Calculated properties

Calculations on InAsS in C2/m, #12 with HSE06+D3(BJ) yield a calculated energy band gap of 1.64 eV.
With PBEsol+DMFT, we obtain for Sc<sub>4</sub>Pt<sub>2</sub>PdCu in R-3m, #166 a maximum long-time d-shell magnetic moment in the paramagnetic phase of 0.015 μ_B, a largest unscreened (instantaneous) d-shell local moment of 0.741 μ_B and a quasiparticle mass enhancement factor m*/m<sub>b</sub> of 1.003.
Calculations on TiNb<sub>15</sub> in Pm-3m, #221 (under biaxial strain of +0.8% in the (110) plane) with PET-OMAD-S (machine-learned potential) yield a V/N of 17.5 Å³ per atom.
Calculations on WRe<sub>3</sub>P<sub>6</sub>Sb<sub>2</sub> in Cm, #8 with PBEsol yield a V/N of 16.0 Å³ per atom.
Calculations on K<sub>2</sub>Ag<sub>2</sub>CuPdS<sub>4</sub> in Cm, #8 with BEEF-vdW (remark: doubtful: it includes the strain energy of another functional's geometry) yield a heat of formation of -0.47 eV atom⁻¹.
With PBEsol, we obtain for rhombohedral In<sub>2</sub>O<sub>3</sub> (remark: doubtful) an average electronic part of the relative permittivity of 5.104 and a directionally averaged long-wavelength refractive index of 2.259. Experiment gives In2O3 (bixbyite, Ia-3) an electronic permittivity of 4.6. Experiment gives In2O3 (cubic, Ia-3) a refractive index of 2.093 (at 589 nm).
Calculations on Mg<sub>4</sub>Pd<sub>3</sub>Cu in Cmcm, #63 with optPBE-vdW yield a calculated energy band gap of 0.00 eV.
Calculations on ScAuPd<sub>4</sub> in F-43m, #216 with HSE06 yield a V/N of 16.6 Å³ per atom.
Calculations on Ba<sub>2</sub>Mo<sub>2</sub>NO<sub>5</sub> in P4/mmm, #123 with MACE-MPA-0 (machine-learned potential) yield an isotropic shear modulus μ (Hill approximation) of 56.26 GPa, a Young's modulus E in the Hill approximation of 147.2 GPa, a c<sub>11</sub> of 180.0 GPa, a c<sub>12</sub> of 107.4 GPa, a c<sub>13</sub> of 87.85 GPa and a c<sub>33</sub> of 226.1 GPa.
Calculations on Cu2Sb-type MnAlGe in P4/nmm (-0.75% biaxial strain in the (001) plane) with LDA yield a net magnetization of 0.67 Bohr magnetons per atom. In experiments on unstrained MnAlGe (Cu2Sb type, P4/nmm), the saturation moment per atom is 0.567 μB (spontaneous moment).
With BEEF-vdW, we obtain for W<sub>2</sub>TiMoS<sub>8</sub> in P3m1, #156 (under biaxial strain of -1.6% in the (0001) plane) a V/N of 19.3 Å³ per atom.
With r2SCAN, we obtain for Cs2CaMn2Te4 in C2/m a calculated energy band gap of 1.96 eV.
Calculations on cooperite (PtS) (under biaxial strain of +0.75% in the (001) plane) with PBEsol (remark: without LO-TO splitting) yield a highest-frequency Γ mode without LO–TO splitting of 476 1/cm.
Calculations on AgCu<sub>2</sub>MnSe<sub>4</sub> in Ama2, #40 with MACE-MPA-0 (machine-learned potential) yield an isotropic shear modulus μ (Hill approximation) of 12.49 GPa, a Young's modulus E in the Hill approximation of 34.81 GPa, a maximum zone-centre vibrational frequency of the computational cell of 238.8 1/cm, a relative energy vs. I-42m ordering of 11.48 meV per atom, a Poisson's ratio (Voigt–Reuss–Hill average) of 0.394 and a longitudinal sound velocity v<sub>l</sub> (polycrystalline) of 3.622 km s⁻¹.
Calculations on Nb<sub>2</sub>O<sub>5</sub> in P-1, #2 (16 GPa) with HSE06+D3 yield an a-axis length of 3.763 Å, a b of 4.009 Å, a c-axis lattice parameter of 5.127 Å, a mass density of 6.176 g cm⁻³, an average nearest-neighbor distance of 1.853 Å and a d<sub>min</sub>(O–first shell) of 1.820 Å. Experimentally, Nb2O5 (phase not stated) at ambient pressure has a density of 4.6 g/cm³ (given as specific gravity).
With LDA, we obtain for Al<sub>3</sub>N<sub>2</sub>As in Cmc2<sub>1</sub>, #36 (under biaxial strain of +2.25% in the (001) plane) a harmonic mean of the directional hole effective masses of 1.013 m₀.
Calculations on Sc<sub>2</sub>Si<sub>4</sub>O<sub>11</sub> in P-1, #2 (6 GPa) with PET-MAD-S 1.6+D3(BJ) (machine-learned potential) yield a V/N of 12.9 Å³ per atom.
Calculations on VMo<sub>8</sub> in I4/mmm, #139 with PET-OMAD-S (machine-learned potential) yield a heat of formation of -0.05 eV atom⁻¹.
Calculations on HgPbZn8Se6Te4 in C2 with r2SCAN yield a heat of formation of -0.60 eV atom⁻¹.
Calculations on SrMgSn2O6 in R3 with DD-RSH-CAM yield a calculated energy band gap of 5.50 eV.
Calculations on Co<sub>12</sub>Ag<sub>3</sub>Pd in P-6m2, #187 with MACE-MPA-0 (machine-learned potential) yield a V/N of 12.7 Å³ per atom.
With r²SCAN+rVV10, we obtain for Ti4CoNi3 in Cm (Cm order with 50% unlike pairs) a DOS near E<sub>F</sub> (about ±0.4 eV) of 0.733 states/eV per atom.
With PBEsol, we obtain for CoN in P63mc a V/N of 9.3 Å³ per atom.
Calculations on defect chalcopyrite HgGa2Se4 in I-4 (+3% uniaxial strain along [001]) with PBEsol yield an electron band mass of 0.10 m₀.
With r2SCAN, we obtain for Mn<sub>3</sub>Co<sub>2</sub>PtNi<sub>2</sub> in Fmm2, #42 (under biaxial strain of +2.4% in the (001) plane) (remark: doubtful: it relaxed to a cell whose proportions differ from the given one's by over 8%) a calculated energy band gap of 0.00 eV.
With r2SCAN, we obtain for Zr<sub>3</sub>Ru<sub>4</sub>Ge<sub>4</sub> in Immm, #71 a heat of formation of -0.66 eV atom⁻¹.
Calculations on TiTaMn<sub>4</sub> in P-3m1, #164 with SevenNet-0 (machine-learned potential) yield an isotropic shear modulus μ (Hill approximation) of 37.37 GPa, a Young's modulus E in the Hill approximation of 105.6 GPa, a c<sub>11</sub> of 260.1 GPa, a c<sub>12</sub> of 180.3 GPa, a c<sub>13</sub> of 171.4 GPa and a c<sub>33</sub> of 252.1 GPa.
Calculations on TiCo2Zn3 in Cmmm (on the lattice of MnCo2Zn3) with BEEF-vdW yield a DOS near E<sub>F</sub> (about ±0.2 eV) of 0.803 states/eV per atom.
Calculations on Pb2Hg2SSe3 in P3m1 with r2SCAN yield an electron band mass of 0.22 m₀.
Calculations on C<sub>6</sub>H<sub>2</sub>F<sub>4</sub> in P2<sub>1</sub>/c, #14 (4 GPa) with r²SCAN+D3(BJ) yield an a-axis length of 4.218 Å, a b of 9.389 Å, a c-axis lattice parameter of 5.691 Å, a mass density of 2.280 g cm⁻³, an average nearest-neighbor distance of 1.251 Å and a d<sub>min</sub>(F–first shell) of 1.338 Å. In experiments on C6H2F4 (P21/c), a = 4.472, b = 10.285, c = 6.342 Å (single crystal, 135 K, single-crystal diffraction, on the paper's own axes).
Calculations on Li<sub>2</sub>Ba<sub>2</sub>AsBi in P-6m2, #187 with HSE06 yield a calculated E<sub>g</sub> (direct) of 1.198 eV and a harmonic mean of the directional hole effective masses of 0.248 m₀.
Calculations on Zn<sub>3</sub>Bi<sub>2</sub> in P-3m1, #164 with PBEsol yield a lowest optical-branch frequency at the BZ center (negative for an imaginary mode) of 37.86 1/cm.